[r2SCAN+D4] hafnium carbodiimide (C2/m): calculated bandgap = 2.60 eV
[DFT-HSE06] CuGaGe₂P₄ (P4̄2c): calculated bandgap = 0.76 eV
[DFT-HSE06] SD-Li₂NO₂P: calculated bandgap = 7.66 eV
[r2SCAN+rVV10] AlBiBr₆ (R3): calculated bandgap = 3.46 eV
[GW (G0W0 from r2SCAN)] AlB₂O₆Rh (R3̄): calculated bandgap = 4.53 eV
[DD-r2SCANH with spin-orbit coupling] Lu2CI2 (R-3m): calculated bandgap = 1.06 eV
[DD-r2SCANH with spin-orbit coupling] O₆Sr₂TeZn (C2/m): calculated bandgap = 4.69 eV; vs measured: band gap 4.14 eV (powder, 298 K, diffuse reflectance)
[DFT-r2SCAN] B₂InO₆Sc (R3̄): calculated bandgap = 4.83 eV
[DFT-HSE06] As₃Cs₃Li₂Sn (P6̄2m): calculated bandgap = 1.54 eV
[DFT-HSE06] FGeN (P2₁3): calculated bandgap = 3.44 eV
[DFT-HSE06] BaBi₂MgO₆ (R3): calculated bandgap = 2.78 eV
[r2SCAN+D4] TeCl (R-3m): calculated bandgap = 1.01 eV